Computed values

Formula & Space group & observed & Functional & Remark & Result \\
\hline
Mg2GaVO6 & No. 146 & - & HSE06 & - & electronic permittivity 4.36; refractive index 2.09; birefringence 0.077; reflectance below the gap 0.124; electronic polarisability 12.6 Å³ per formula unit \\
Ca2MgRuO6 & No. 14 & - & HSE06 & - & electronic permittivity 6.48; refractive index 2.55; birefringence 0.223; reflectance below the gap 0.190; electronic polarisability 17.5 Å³ per formula unit \\
Y3BiO7 & No. 63 & - & r²SCAN & - & electronic permittivity 4.47; ionic permittivity 17.0; refractive index 2.11; birefringence 0.046; reflectance below the gap 0.128; electronic polarisability 19.5 Å³ per formula unit \\
KZrSnF7 & Pmna & - & r²SCAN & - & electronic permittivity 2.62; ionic permittivity 9.51; refractive index 1.62; birefringence 0.023; reflectance below the gap 0.056; electronic polarisability 12.9 Å³ per formula unit \\
monoclinic RbTaO3 & C2/m & - & HSE06 & - & electronic permittivity 3.31; refractive index 1.82; birefringence 0.128; reflectance below the gap 0.084; electronic polarisability 8.65 Å³ per formula unit \\
Li2SrGeS4 & No. 121 & - & HSE06 & - & electronic permittivity 4.44; refractive index 2.11; birefringence 0.009; reflectance below the gap 0.127; electronic polarisability 21.5 Å³ per formula unit \\
BaAlSi5O2N7 & No. 1 & - & r²SCAN & - & electronic permittivity 3.76; ionic permittivity 8.57; refractive index 1.94; birefringence 0.038; reflectance below the gap 0.102; electronic polarisability 22.4 Å³ per formula unit \\
FeTh2S5 & No. 15 & - & r2SCAN and HSE06 & - & electronic permittivity 7.70; ionic permittivity 14.8; refractive index 2.77; birefringence 0.083; reflectance below the gap 0.221; electronic polarisability 28.5 Å³ per formula unit \\
barium copper niobate & No. 12 & - & HSE06 & - & electronic permittivity 4.61; refractive index 2.15; birefringence 0.052; reflectance below the gap 0.133; electronic polarisability 26.8 Å³ per formula unit \\
ferrobustamite (Ca5FeSi6O18) & - & - & r2SCAN+U and HSE06 & - & electronic permittivity 2.69; ionic permittivity 4.63; refractive index 1.64; birefringence 0.016; reflectance below the gap 0.059; electronic polarisability 33.2 Å³ per formula unit \\
BiInSe3 & Cmc21 & - & r2SCAN and r2SCAN+rVV10 & - & electronic permittivity 10.3; ionic permittivity 14.1; refractive index 3.21; birefringence 0.536; reflectance below the gap 0.275; electronic polarisability 25.3 Å³ per formula unit \\
NiGaF6 & No. 148 & - & r2SCAN+U and PBEsol+U & - & electronic permittivity 3.22; ionic permittivity 4.63; refractive index 1.79; birefringence 0.059; reflectance below the gap 0.081; electronic polarisability 9.24 Å³ per formula unit \\
LiTlHPO3 & No. 5 & - & HSE06 & - & electronic permittivity 3.24; refractive index 1.80; birefringence 0.050; reflectance below the gap 0.082; electronic polarisability 9.64 Å³ per formula unit \\
UMoO5 & No. 54 & - & HSE06 & - & electronic permittivity 5.23; refractive index 2.29; birefringence 0.158; reflectance below the gap 0.153; electronic polarisability 13.7 Å³ per formula unit \\
olivine ferric phosphate & No. 62 & refractive index 1.91 (heterosite, at 589 nm, greatest principal value, natural mineral, may contain Mn) & r2SCAN+U and HSE06 & - & electronic permittivity 3.56; ionic permittivity 6.31; refractive index 1.89; birefringence 0.053; reflectance below the gap 0.094; electronic polarisability 7.56 Å³ per formula unit \\
CaInMoF6 & No. 163 & - & r2SCAN+U and HSE06 & - & electronic permittivity 2.45; ionic permittivity 7.68; refractive index 1.57; birefringence 0.020; reflectance below the gap 0.049; electronic polarisability 13.0 Å³ per formula unit \\
B2AsP & No. 122 & - & HSE06 & - & electronic permittivity 8.71; refractive index 2.95; birefringence 0.005; reflectance below the gap 0.244; electronic polarisability 8.68 Å³ per formula unit \\
GaSbS3 & Pnma & - & r2SCAN and r2SCAN+rVV10 & - & electronic permittivity 8.02; ionic permittivity 26.2; refractive index 2.83; birefringence 0.561; reflectance below the gap 0.228; electronic polarisability 19.0 Å³ per formula unit \\
Ca(NH3)(H5BN)2 & No. 14 & - & r2SCAN and r2SCAN+rVV10 & - & electronic permittivity 2.63; ionic permittivity 2.96; refractive index 1.62; birefringence 0.021; reflectance below the gap 0.056; electronic polarisability 13.1 Å³ per formula unit \\
Ba4TiIrO8 & No. 65 & - & PBEsol+U & has imaginary modes & electronic permittivity 6.00; refractive index 2.45; birefringence 0.120; reflectance below the gap 0.177; electronic polarisability 31.3 Å³ per formula unit; highest polar longitudinal frequency 649 cm-1 \\
Cs3BiSe3 & No. 198 & - & HSE06 & - & electronic permittivity 3.97; refractive index 1.99; birefringence 0.000; reflectance below the gap 0.110; electronic polarisability 34.8 Å³ per formula unit \\
tetragonal yttrium oxyfluoride & - & refractive index 1.682 (tetragonal, at 589 nm, least principal value) & HSE06 & - & electronic permittivity 3.03; refractive index 1.74; birefringence 0.084; reflectance below the gap 0.073; electronic polarisability 3.96 Å³ per formula unit \\
basic copper iodate & No. 62 & refractive index 2.07 (salesite, at 589 nm, single value) & HSE06 & - & electronic permittivity 3.88; refractive index 1.97; birefringence 0.287; reflectance below the gap 0.107; electronic polarisability 9.69 Å³ per formula unit \\
Se2S & No. 5 & - & HSE06 & - & electronic permittivity 7.29; refractive index 2.70; birefringence 0.821; reflectance below the gap 0.211; electronic polarisability 12.6 Å³ per formula unit \\
rhombohedral cesium lead trifluoride & - & CsPbF3 (Pm-3m): refractive index 1.599 (powder, at 589 nm, grain immersion) & r²SCAN & - & electronic permittivity 2.78; ionic permittivity 10.8; refractive index 1.67; birefringence 0.003; reflectance below the gap 0.063; electronic polarisability 9.83 Å³ per formula unit \\
beta-cobalt tetraborate & - & - & r2SCAN+U and HSE06 & - & electronic permittivity 3.17; ionic permittivity 5.88; refractive index 1.78; birefringence 0.044; reflectance below the gap 0.079; electronic polarisability 9.10 Å³ per formula unit \\
aluminium niobate & No. 13 & - & r²SCAN & - & electronic permittivity 4.63; ionic permittivity 17.4; refractive index 2.15; birefringence 0.189; reflectance below the gap 0.134; electronic polarisability 7.87 Å³ per formula unit \\
K4V2O7 & C2/m & - & r²SCAN & has imaginary modes & electronic permittivity 2.78; refractive index 1.67; birefringence 0.029; reflectance below the gap 0.063; electronic polarisability 20.1 Å³ per formula unit; highest polar longitudinal frequency 954 cm-1 \\
Ag2SiP2 & No. 122 & - & r²SCAN & - & electronic permittivity 12.4; ionic permittivity 1.76; refractive index 3.53; birefringence 0.010; reflectance below the gap 0.312; electronic polarisability 17.4 Å³ per formula unit \\
Ba4InSbO8 & Cmmm & - & r²SCAN & - & electronic permittivity 3.97; ionic permittivity 14.9; refractive index 1.99; birefringence 0.034; reflectance below the gap 0.110; electronic polarisability 27.6 Å³ per formula unit \\
sodium yttrium pyrophosphate & No. 4 & - & r²SCAN & - & electronic permittivity 2.51; ionic permittivity 4.50; refractive index 1.59; birefringence 0.020; reflectance below the gap 0.051; electronic polarisability 12.3 Å³ per formula unit \\
thulium nitride & No. 225 & - & HSE06 & - & electronic permittivity 8.05; refractive index 2.84; birefringence 0.000; reflectance below the gap 0.229; electronic polarisability 4.58 Å³ per formula unit \\